Computed values

Hf2TiSiO8 (I-4m2), at 9 GPa
functional: DFT-PBEsol
volume: 11.0 Å³/atom

AuAgCu (I4mm)
functional: AM05
volume: 15.1 Å³/atom

Au$_{3}$Cu$_{5}$ (No. 65), +1.2% biaxial strain in the (001) plane
functional: HISS+SOC
volume: 14.1 Å³/atom

HfSnSSe$_{3}$ (No. 156), at 1 GPa
functional: rev-vdW-DF2
volume: 24.1 Å³/atom

SrEuCu$_{2}$As$_{2}$ (No. 164)
functional: DFT-r2SCAN
volume: 21.7 Å³/atom

LaYSe$_{3}$ (No. 62)
functional: DFT-PBEsol
volume: 27.3 Å³/atom

Ti3Ag (Pm-3n), -3% biaxial strain in the (001) plane
functional: DFT-PBEsol
volume: 15.6 Å³/atom
experiment: unstrained Ti3Ag (P4/mmm): volume 17.31 Å³/atom (diffraction)

TaPtSi (P63mc)
functional: r2SCAN+rVV10
volume: 15.3 Å³/atom

In$_{3}$AlAs$_{2}$Sb$_{2}$ (No. 156)
functional: GAM
volume: 32.8 Å³/atom

In3GaAs3Sb (Pm)
functional: HISS+SOC
volume: 27.9 Å³/atom

Ag$_{3}$SO$_{4}$F (No. 215), -3% uniaxial strain along [110]
functional: DFT (LDA)
volume: 13.0 Å³/atom

NaLiBe$_{2}$Sb$_{2}$ (No. 164), +1.2% uniaxial strain along [11-20]
functional: PET-OMAD-S (machine-learned potential)
volume: 19.5 Å³/atom

yttrium oxytelluride (Y$_{2}$O$_{2}$Te) (No. 139)
functional: SevenNet-l3i5 (machine-learned potential)
volume: 19.6 Å³/atom

LaAu$_{2}$Si$_{2}$ (No. 139)
functional: r2SCAN+SOC
volume: 19.5 Å³/atom
experiment: volume 19.15 Å³/atom (diffraction)

MgAl$_{2}$Se$_{4}$ (No. 166)
functional: PET-OMat-S+D3(BJ) (machine-learned potential)
volume: 23.8 Å³/atom

Mg3TaN3 (Cmcm)
functional: DFT-r2SCAN
volume: 13.1 Å³/atom

CaCd$_{2}$Zn$_{2}$Te$_{5}$ (No. 160), +1.5% uniaxial strain along [0001]
functional: DFT-PBEsol
volume: 33.2 Å³/atom

Ag$_{2}$AuTlTiS$_{4}$ (No. 111)
functional: PET-OMat-S (machine-learned potential)
volume: 26.2 Å³/atom

Sr$_{2}$NbO$_{4}$ (No. 139)
functional: MACE-MPA-0 (machine-learned potential)
volume: 15.0 Å³/atom

ScNiSn (F-43m)
functional: DFT-PBEsol
volume: 18.8 Å³/atom
experiment: ScNiSn (Pnma): volume 18.03 Å³/atom (diffraction)

BaSeSO$_{6}$ (No. 146), +0.8% biaxial strain in the (0001) plane
functional: PET-OMAD-S+D3(BJ) (machine-learned potential)
volume: 22.6 Å³/atom

Y$_{3}$Se$_{2}$SF$_{3}$ (No. 155)
functional: r2SCAN+D3(BJ)
volume: 17.6 Å³/atom

hexagonal InGaO$_{3}$, +1.6% biaxial strain in the (11-20) plane
functional: PET-OMat-S (machine-learned potential)
volume: 12.2 Å³/atom
experiment: unstrained InGaO3 (P63/mmc): volume 11.42 Å³/atom (diffraction)

GaAl$_{2}$N$_{3}$ (No. 164), at 8 GPa
functional: DFT-r2SCAN
volume: 8.4 Å³/atom